Calculated properties

GFN1-xTB (tight binding) run on γ-CuI [F-43m], at 0.5 GPa finished: volume = 29 Å^3/atom [experiment: CuI (F-43m) at ambient pressure: volume = 27.74 Å³/atom (diffraction)]
optB88-vdW run on rocksaline MgMoN2, -3% biaxial strain in the (10-10) plane finished: volume = 9 Å^3/atom [experiment: unstrained MgMoN2 (P63/mmc): volume = 9.68 Å³/atom (298 K, diffraction)]
LDA run on In4AsP3 [Pm-3m], -2% uniaxial strain along [110] finished: average DOS within approximately ±0.2 eV of the Fermi level = 0.567 states/eV per atom
r2SCAN run on PbTiF6 [Fm-3m], +3% uniaxial strain along [001] finished: elastic strain energy = 6.344 meV/atom, applied uniaxial stress (σ > 0 for tension) = 3.062 GPa